Calculated properties

Calculations on PbF4 in C2/c with HSE06+D3 (remark: doubtful: two programs disagree under rVV10) yield a c of 7.153 Å.
In experiments on unstrained MgSiAs2 (I-42d), a = 5.908, c = 10.6 Å. Calculations on chalcopyrite MgSiAs2 (-4.5% equibiaxial strain in (100)) with HSE06 yield a c of 10.21 Å, a crystallographic density D_x of 3.790 g/cc, a mean NN distance of 2.384 Å, a shortest Mg–neighbor distance in the first coordination shell of 2.576 Å, a maximum distance from Mg to its first-shell neighbors of 2.588 Å and a perpendicular strain ε_⊥ along the (100) normal of 4.164 %.
Experimentally, unstrained NpNi2Si2 (ThCr2Si2 type, I4/mmm) has a = 3.935, c = 9.466 Å. With PBEsol, we obtain for NpNi2Si2 in I4/mmm, #139 (+2.25% equibiaxial strain in (110)) (remark: doubtful) a c of 9.834 Å, a crystallographic density D_x of 9.264 g/cc and a shortest Si–neighbor distance in the first coordination shell of 2.301 Å.
With r2SCAN, we obtain for ScPt5Sb in P4/mmm, #123 (uniaxial [100] strain of +2.4%) a c of 7.412 Å, a crystallographic density D_x of 15.55 g/cc, a mean NN distance of 2.713 Å, a shortest Sc–neighbor distance in the first coordination shell of 2.791 Å, a maximum distance from Sc to its first-shell neighbors of 2.869 Å and a strain averaged over the two transverse directions of -0.813 %.
With r2SCAN, we obtain for MoPd7 in I4/mmm, #139 (-1.5% equibiaxial strain in (100)) a c of 15.28 Å, a crystallographic density D_x of 11.87 g/cc, a mean NN distance of 2.689 Å, a shortest Pd–neighbor distance in the first coordination shell of 2.668 Å, a maximum distance from Pd to its first-shell neighbors of 2.818 Å and a perpendicular strain ε_⊥ along the (100) normal of 1.799 %.
Experimentally, unstrained TiCr2 (C14, P63/mmc) has c = 7.927 Å. Calculations on C14 TiCr2 in P63/mmc, #194 (-0.75% equibiaxial strain in (10-10)) with r2SCAN yield a c of 7.726 Å, a crystallographic density D_x of 6.399 g/cc, a mean NN distance of 2.506 Å, a shortest Ti–neighbor distance in the first coordination shell of 2.760 Å, a maximum distance from Ti to its first-shell neighbors of 2.970 Å and a perpendicular strain ε_⊥ along the (10-10) normal of 0.693 %.
Calculations on Lu3O in P63/mcm, #193 (+0.8% equibiaxial strain in (10-10)) with r2SCAN yield a c of 5.596 Å, a crystallographic density D_x of 10.35 g/cc, a mean NN distance of 2.366 Å, a shortest Lu–neighbor distance in the first coordination shell of 2.360 Å, a maximum distance from Lu to its first-shell neighbors of 2.386 Å and a perpendicular strain ε_⊥ along the (10-10) normal of -0.571 %.
In experiments on unstrained BaMn2As2 (tetragonal ThCr2Si2-type, I4/mmm), a = 4.169, c = 13.473 Å (single crystal, 293 K, single-crystal x-ray diffraction). Calculations on BaMn2As2 in I4/mmm, #139 (-2% equibiaxial strain in (100)) with PBEsol yield a c of 12.76 Å, a crystallographic density D_x of 6.480 g/cc, a mean NN distance of 2.612 Å, a shortest Ba–neighbor distance in the first coordination shell of 3.349 Å, a maximum distance from Ba to its first-shell neighbors of 4.058 Å and a perpendicular strain ε_⊥ along the (100) normal of 1.214 %.
With r2SCAN, we obtain for BaGe3O4 in P-62c (+0.8% biaxial strain in the (10-10) plane) a c of 5.749 Å, a crystallographic density D_x of 5.086 g/cc, a mean NN distance of 2.019 Å, a shortest Ba–neighbor distance in the first coordination shell of 2.749 Å, a maximum distance from Ba to its first-shell neighbors of 2.875 Å and a perpendicular strain ε_⊥ along the (10-10) normal of -0.865 %.
Calculations on Be8CoIrAl2 in P-4m2, #115 (uniaxial [100] strain of +1%) with r2SCAN yield a c of 12.03 Å, a crystallographic density D_x of 5.693 g/cc, a mean NN distance of 2.235 Å, a shortest Al–neighbor distance in the first coordination shell of 2.458 Å, a maximum distance from Al to its first-shell neighbors of 2.653 Å and a strain averaged over the two transverse directions of -0.123 %.
Calculations on Na2O in P-3m1, #164 with r2SCAN (remark: doubtful) yield a c of 4.808 Å.
Calculations on W3Pd2 in I4/mmm, #139 with r2SCAN (remark: doubtful) yield a c of 21.03 Å.